La2CuIrO6 in P21/c by r²SCAN → maximum atomic magnetic moment μ_max 0.58 μ_B, saturation magnetization 0.19 T, Fermi-level spin polarization magnitude 100 %, min(E_non-FM) − E_FM 7 meV per magnetic atom [lab value: La2CuIrO6 (triclinic double perovskite, P-1): ordered moment 0.69 μB (for Cu, 1.6 K, neutron powder diffraction)]
strontium dihydroxide in Imm2, No. 44 by r²SCAN+rVV10 → heat of formation -1.86 eV atom⁻¹ [lab value: Sr(OH)2 (Pnma): formation enthalpy -968.89 kJ/mol (single crystal, 298.15 K, evaluated value, derived via liquid data, dissociation pressure)]
O4N3H9S2 in P1, No. 1 by PBE+D3 → D_calc 1.61 g/cm³
LaPS in Pnma, No. 62 by r²SCAN+rVV10 → D_calc 4.85 g/cm³, energy relative to competing phases -70 meV per atom, cohesive energy per atom 5.54 eV atom⁻¹
GdHf2TaB6 in Pm, No. 6 by r²SCAN → magnetic moment 0.00 Bohr magnetons per atom
FeSc2O4(OH) in P3m1 by r²SCAN → magnetic moment 0.00 Bohr magnetons per atom
GdCu2In in Fm-3m by r²SCAN → magnetic moment 0.00 Bohr magnetons per atom
Rb2HgCl4 in Ama2, No. 40 by r²SCAN+rVV10 → D_calc 3.83 g/cm³, energy relative to competing phases 31 meV per atom, cohesive energy per atom 2.77 eV atom⁻¹